## RuNiIrAl2 in I4mm, no. 107
MACE-MPA-0 (machine-learned potential) results
remark: doubtful: it relaxed to a cell whose proportions differ from the given one's by over 8%
c11: 129.2 GPa
c12: 213.7 GPa
c13: 199.9 GPa
c33: 294.0 GPa
c44: 130.6 GPa

## PtCu2Al3 in P4/mmm
EAM (force field) results
c11: 61.77 GPa
c12: 99.08 GPa
c13: 86.12 GPa
c33: 181.8 GPa
c44: 42.83 GPa

## PbLaV2O5 in P4/mmm, no. 123
CHGNet 0.3.0 (machine-learned potential) results
c11: 139.2 GPa
c12: 130.0 GPa
c13: 80.65 GPa
c33: 130.3 GPa
c44: -13.29 GPa

## HfSi4C5 in R3m, no. 160
PET-MAD-S 1.6 (machine-learned potential) results
c11: 409.2 GPa
c12: 110.2 GPa
c13: 83.12 GPa
c33: 469.9 GPa
c44: -15.03 GPa

## SbGaAs2 in R3m, no. 160
GGA-PBE results
remark: doubtful: the cell is unstable against strain in DFT
c11: 80.94 GPa
c12: 26.00 GPa
c13: 8.00 GPa
c33: 15.56 GPa
c44: -6.17 GPa

## ZnSnO2 in P4mm, no. 99, at 2 GPa
PBE+D3(BJ) results
c11: 98.14 GPa
c12: 94.83 GPa
c13: 22.44 GPa
c33: 36.81 GPa
c44: -4.15 GPa

## CsNaSnF6 in P3m1, no. 156
SevenNet-l3i5 (machine-learned potential) results
c11: 32.76 GPa
c12: 4.25 GPa
c13: 6.10 GPa
c33: 29.95 GPa
c44: -3.97 GPa

## Sb2GaP3 in P-6m2, no. 187
MACE-MPA-0 (machine-learned potential) results
c11: 41.75 GPa
c12: 59.01 GPa
c13: 24.98 GPa
c33: 65.00 GPa
c44: 12.57 GPa

## Cu2PbPAs in P4mm
PET-OMat-S (machine-learned potential) results
c11: 70.03 GPa
c12: 33.46 GPa
c13: 46.42 GPa
c33: 90.59 GPa
c44: -6.37 GPa

## SrSc2Si2 in P4mm, no. 99
PET-OMAD-S+D3(BJ) (machine-learned potential) results
c11: 75.34 GPa
c12: 2.69 GPa
c13: 29.17 GPa
c33: 50.59 GPa
c44: -1.90 GPa

## CoPt in Pm-3m
RPBE results
remark: doubtful: the cell is unstable against strain in DFT
c11: 109.1 GPa
c12: 226.1 GPa
c44: 112.6 GPa

## LiZnC12 in P6/mmm, no. 191
PET-MAD-S 1.6 (machine-learned potential) results
c11: 535.2 GPa
c12: 108.3 GPa
c13: -11.08 GPa
c33: 29.66 GPa
c44: -0.48 GPa

## zinc-blende GaSb in F-43m
CHGNet 0.3.0+D3(BJ) (machine-learned potential) results
c11: 43.92 GPa
c12: 45.08 GPa
c44: -8.22 GPa
measured: C11 = 88.39 GPa (298 K, ultrasonic wave velocities), C12 = 40.3 GPa (cubic), C44 = 43.16 GPa (single crystal, 298 K)

## MgHgSe2 in R-3m, no. 166
vdW-DF-cx results
c11: 92.24 GPa
c12: 61.85 GPa
c13: 51.82 GPa
c33: 106.3 GPa
c44: -543.8 GPa

## Rb2IBr in P4/mmm, on the lattice of Cs2IBr
GGA-PBE results
c11: 20.86 GPa
c12: -1.13 GPa
c13: -0.86 GPa
c33: 20.53 GPa
c44: -2.11 GPa

## Na5Pb2O6 in P-31m, no. 162
SevenNet-0 (machine-learned potential) results
c11: 112.2 GPa
c12: 59.18 GPa
c13: 29.97 GPa
c33: 141.5 GPa
c44: -9.62 GPa

## W (tungsten) in Fm-3m, no. 225
GGA-PBE results
remark: doubtful: the cell is unstable against strain in DFT
c11: 57.67 GPa
c12: 399.8 GPa
c44: -149.1 GPa

## CoTl3 in P42/mnm, no. 136
SevenNet-l3i5 (machine-learned potential) results
c11: 31.49 GPa
c12: 46.06 GPa
c13: 31.28 GPa
c33: 45.28 GPa
c44: 5.50 GPa

## KBiO2 in P4mm, no. 99
PBE+D3(BJ) results
remark: doubtful: the cell is unstable against strain in DFT
c11: 51.42 GPa
c12: 103.1 GPa
c13: 24.76 GPa
c33: 33.75 GPa
c44: 24.15 GPa

## AgPd2Sn in F-43m, no. 216
PET-OMAD-S (machine-learned potential) results
c11: 132.9 GPa
c12: 147.3 GPa
c44: 68.13 GPa

## Sr2LuIn in Fm-3m, no. 225
PET-OMat-S (machine-learned potential) results
c11: 24.74 GPa
c12: 25.25 GPa
c44: 25.09 GPa

## cuprite cuprous oxide
PET-OMAD-S+D3(BJ) (machine-learned potential) results
c11: 136.9 GPa
c12: 141.6 GPa
c44: 7.49 GPa
measured: C11 = 126.1 GPa (cuprite, 293 K), C12 = 105 GPa, C44 = 12.1 GPa (pulse-echo)

## YGa3N4 in Pm-3m, no. 221, on the lattice of ScGa3N4
GFN1-xTB (tight binding) results
c11: -113.1 GPa
c12: -438.6 GPa
c44: 74.62 GPa

## SnZnSSe in R3m
DFT-LDA results
remark: doubtful: the cell is unstable against strain in DFT
c11: 76.95 GPa
c12: 50.57 GPa
c13: 9.85 GPa
c33: 17.35 GPa
c44: -2.80 GPa

## Sr3Mo2O9 in R-3c, no. 167
PET-MAD-S 1.6 (machine-learned potential) results
c11: 169.7 GPa
c12: 66.61 GPa
c13: 30.47 GPa
c33: 150.0 GPa
c44: -19.52 GPa

## HgSO4 (mercuric sulfate) in F-43m, no. 216
GGA-PBE results
remark: doubtful: the cell is unstable against strain in DFT
c11: 48.00 GPa
c12: 51.29 GPa
c44: -10.69 GPa

## GaBAsSb in R3m, no. 160
PET-OMat-S (machine-learned potential) results
c11: 123.6 GPa
c12: 44.10 GPa
c13: 28.64 GPa
c33: 82.66 GPa
c44: -8.18 GPa

## YAg2InH8 in I-4, no. 82
PET-MAD-S 1.6 (machine-learned potential) results
c11: 64.11 GPa
c12: 49.75 GPa
c13: 42.26 GPa
c33: 83.96 GPa
c44: -4.45 GPa

## Pb2HfTiO6 in Fm-3m
r²SCAN results
c11: 345.2 GPa
c12: 114.8 GPa
c44: -18.94 GPa

## BaCaOS in R3m
SevenNet-l3i5+D3(BJ) (machine-learned potential) results
remark: doubtful: the cell is unstable against strain in DFT
c11: 67.77 GPa
c12: 61.06 GPa
c13: 39.62 GPa
c33: 109.4 GPa
c44: 34.41 GPa

## AgAu4Al in P-6m2, no. 187
PET-OMat-S (machine-learned potential) results
c11: 149.7 GPa
c12: 136.4 GPa
c13: 83.18 GPa
c33: 189.1 GPa
c44: -2.29 GPa

## bcc ruthenium
GGA-PBE results
remark: doubtful: the cell is unstable against strain in DFT
c11: 51.17 GPa
c12: 397.6 GPa
c44: 178.3 GPa